Simulation summary

Within HSE06+D3, LiYBr4 [C2/m] is found to have a ρ of 3.777 g/cm^3, an average nearest-neighbor distance ⟨dNN⟩ of 2.767 Å, a unit-cell edge length a of 14.74 Å, a unit cell dimension b of 4.069 Å, a lattice parameter c of 6.923 Å and a conventional unit-cell parameter β of 118.4 degrees.
HgPbS2 [P-4m2] was studied in DFT (r2SCAN) (remark: doubtful: the cell and its end members may not have kept one structure), where its E_mix (ref. HgS and PbS, both F-43m) equals 32.03 meV/atom.
Within DFT (r2SCAN), orthorhombic Ag3Al5 [Fmm2] is found to have an electron-phonon resistivity at 300 K of 8 μΩ cm.
cubic La2Rh [Fm-3m] was studied in optPBE-vdW, where its atomic volume equals 30 Å3/atom.
Within r2SCAN+SOC, tetragonal WCu2Ag [P4/mmm] is found to have a D(E) averaged from about 0.2 eV below to about 0.2 eV above EF of 0.507 states/eV per atom and a mean Fermi velocity ⟨vF⟩ of 4.833 10⁵ m/s.
Within vdW-DF3-opt2, tetragonal Al4C2SSe [I-4] is found to have a ΔHf of -0.6 eV atom⁻¹.
monoclinic Sn2Ge2S3Se [Cm] (ε_biax = +2% in the (001) plane) was studied in DFT-LDA, where its atomic volume equals 22 Å3/atom.
Within PET-MAD-S 1.6 (machine-learned potential), TiRh5 [Cmmm] (+1% uniaxial strain along [001]) is found to have a softest optical mode frequency at q = 0 (negative if unstable) of 128.0 cm^-1.
CsCl-type KH (ε_biax = -1.2% in the (001) plane) was studied in PET-OMat-S+D3(BJ) (machine-learned potential), where its softest optical mode frequency at q = 0 (negative if unstable) equals 473.1 cm^-1.
Within DFT (PBEsol), orthorhombic CoPtNi2 [F222] is found to have an atomic volume of 12 Å3/atom.
tetragonal Ca2La4Sn2AsN [I4/mmm] was studied in DFT (r2SCAN), where its ρ equals 5.331 g/cm^3, its average nearest-neighbor distance ⟨dNN⟩ equals 2.759 Å, its unit-cell edge length a equals 7.628 Å, its lattice parameter c equals 10.30 Å and its mean distance between the arsenic site and the 6 closest atoms equals 2.817 Å.
Experimentally, unstrained ScPd2Sn (Fm-3m) has a volume of 17.19 Å³/atom (diffraction). full-Heusler ScPd2Sn (+3% [001] uniaxial strain) was studied in CHGNet 0.3.0 (machine-learned potential), where its atomic volume equals 18 Å3/atom.